First-principles data

With DD-r2SCANH, we obtain for a neutral Zn antisite on the S site (next to 1 Mg and 3 Zn) in CdMgS$_8$Zn$_6$ (P$\bar{4}$2m) (32-atom cell) a computed widest gap near the Fermi level of 1.906 eV and a computed gap between filled and empty levels of 0.000 eV.
With GGA-PBEsol, we obtain for CsCuBr3 (C2221) (remark: doubtful: a missing or small moment may come from starting with too little spin, or none) a computed widest gap near the Fermi level of 2.556 eV and a computed gap between filled and empty levels of 0.268 eV. Experimentally, it has a band gap of 1.8 eV (orthorhombic, face-sharing octahedral dimers, powder, 300 K, diffuse reflectance UV-Vis).
With HSE, we obtain for a neutral Te vacancy defect (next to 3 Mo) in Mo$_3$S$_4$Te$_4$W (Pmm2) (24-atom cell) a computed widest gap near the Fermi level of 0.323 eV and a computed gap between filled and empty levels of 0.323 eV.
With HSE, we obtain for O$_2$RbSb (C2/c) a computed widest gap near the Fermi level of 3.289 eV and a computed gap between filled and empty levels of 3.289 eV.
Calculations on Sc2I3 (C2/m) with HISS yield a computed widest gap near the Fermi level of 0.841 eV and a computed gap between filled and empty levels of 0.841 eV.
With HSE, we obtain for CdIn$_4$MgO$_8$ (R3m) a computed widest gap near the Fermi level of 2.145 eV and a computed gap between filled and empty levels of 2.145 eV.
Calculations on Sn replacing Bi in BiCa$_4$NSe (Cmcm) (1 in 4) with MGGAC yield a computed widest gap near the Fermi level of 0.785 eV and a computed gap between filled and empty levels of 0.000 eV.
With TPSSh, we obtain for a neutral Br vacancy defect (site 2 of 2) in Br$_4$HgTi$_2$ (C2/m) (28-atom cell) (remark: doubtful) a computed widest gap near the Fermi level of 0.610 eV and a computed gap between filled and empty levels of 0.610 eV.
Calculations on Ga2S2Te (I41md) with DD-r2SCANH yield a computed widest gap near the Fermi level of 3.561 eV and a computed gap between filled and empty levels of 3.561 eV.
With HSE, we obtain for a neutral interstitial H atom in BiBr$_6$InTl$_2$ (R3) (30-atom cell) (remark: doubtful) a computed widest gap near the Fermi level of 0.880 eV.
With HLE17, we obtain for a neutral Sn vacancy (site 2 of 2) in a sheet of SnGeSe2 (32-atom cell) a computed widest gap near the Fermi level of 1.365 eV and a computed gap between filled and empty levels of 0.000 eV.
With HSE, we obtain for As replacing Se in Ag$_2$BaS$_3$SeSi (Cm) (1 in 4) a computed widest gap near the Fermi level of 1.518 eV and a computed gap between filled and empty levels of 0.000 eV.